Computed values

formula & space group & system & method & remark & calculated bandgap energy [eV] & lab value \\
\hline
lithium niobite (LiNbO₂) & - & uniaxially strained by -3% along [112̄0] & r2SCANh & - & 2.19 & - \\
BeZnGe₂As₄ & I4̄ & strained +6.75% in shear between [100] and [001] & TASK & - & 0.79 & - \\
Sc₃AlN₄ & Pm3̄m & at p = 20 GPa & QSGW & - & 1.31 & - \\
In₆AlAs₇ & R3m & at the lattice parameters of In₆AlP₇ & r2SCAN & - & 0.87 & - \\
Sc₂VZn & P4/mmm & - & HISS & not the ground state; doubtful & 0.00 & - \\
PtNiGe & P4/nmm & - & PBEsol+DMFT & - & 0.00 & - \\
rutile GeO2 & P42/mnm & +5.4% shear strain between [001] and [100] & DSH & - & 5.11 & unstrained GeO2 (rutile, P42/mnm): band gap = 4.6 eV (single crystal, spectroscopic ellipsometry) \\
YScGe₂O₇ & C2 & - & HSE06 & - & 6.02 & - \\
gallium(II) oxide & Imm2 & uniaxially strained by +0.5% along [010] & PBEsol & - & 1.44 & - \\
CaAu2GaAl & I-4m2 & - & r2SCAN+SOC & - & 0.00 & - \\
HgCN2 & P21/c & +1.2% uniaxial strain along [001] & r2SCAN+rVV10 & - & 2.21 & - \\
Ag₆Al & C2/m & - & r2SCAN & - & 0.00 & - \\
tellurium(VI) oxide & P6₃22 & - & r2SCANh & - & 1.67 & TeO3 (VF3-type rhombohedral (phase I, beta-TeO3), R-3c): band gap = 3.25 eV (powder) \\
Ba₂Sc₂O₅ & C2/m & at the lattice parameters of Ba₂In₂O₅ & r2SCAN+D3(BJ) & - & 4.09 & - \\
MoSnS₄ & I4̄ & - & evGW0@PBEsol & doubtful & 0.71 & - \\
GaAlPSb & P4̄m2 & at p = 4.5 GPa & LDA & - & 0.38 & - \\
FrPtH2 & Cmcm & - & HSEsol & - & 0.00 & - \\
In₄AlAs₅ & I4̄m2 & at the lattice parameters of In₄AlP₅ & GW (G₀W₀@r2SCAN) & - & 1.45 & - \\
RbCd₄P₂Sb & R3̄m & at the lattice parameters of RbCd₄P₂As & HSEsol+SOC & - & 0.17 & - \\
CaHfPt₂Sn & I4̄m2 & - & PBEsol & - & 0.00 & - \\
Mg₇In & P6̄m2 & - & LDA & - & 0.00 & - \\
CaTiV₂O₈ & I4̄m2 & - & HSE06 & - & 3.12 & - \\
Al₄Sb₃As & P2₁ & - & HSE03 & - & 0.29 & - \\
LiBSiS₄ & I4̄ & - & HSE06 & - & 4.02 & - \\
SnSi₆C₇ & I4̄m2 & - & mBJ & - & 1.88 & - \\
Na₃LiZr₂Se₆ & C2/m & - & LAK & - & 1.82 & - \\
B20 CoSi & P213 & +3% uniaxial strain along [111], other dimensions held & vdW-DF2 & - & 0.00 & - \\
K₂PtTe₂ & Cmc2₁ & - & LDA & - & 0.92 & - \\
Li3Zr3Pd2PtGa3 & Imm2 & - & HSE06 & - & 1.24 & - \\
Si₄Ge₃Sn & Pm & - & HSE06 & - & 0.41 & - \\
Sc₂PbHfO₆ & R3 & at the lattice parameters of Sc₂PbTiO₆ & DD-r2SCANH+SOC & - & 4.72 & - \\
2H-gallium monosulfide & - & - & r2SCAN+D3(BJ) & - & 1.95 & band gap = 2.5 eV \\